DFT results

| formula | space group | functional | CT energy (filled bands → 4f) [eV] | lanthanide valence in the Hubbard-I approximation |
|---|---|---|---|---|
| YbBiO<sub>4</sub> | P2/c | the Hubbard-I limit (on PBEsol, with multiplets scaled to measurement) | 4.2 | 3 |
| EuTiBO<sub>5</sub> | C2/c | the Hubbard-I limit (on PBEsol, with multiplets scaled to measurement) | 3.08 | 3 |
| YbOCl | Pmmn | the Hubbard-I limit (on PBEsol, with multiplets scaled to measurement) | 3.9 | 3 |
| Ba<sub>2</sub>EuBiO<sub>6</sub> | Fm-3m | the Hubbard-I limit (on PBEsol, with multiplets scaled to measurement) | 3.5 | 3 |
| YbY2O4Cl | P4/mmm | the Hubbard-I limit (on PBEsol, with multiplets scaled to measurement) | 3.9 | 3 |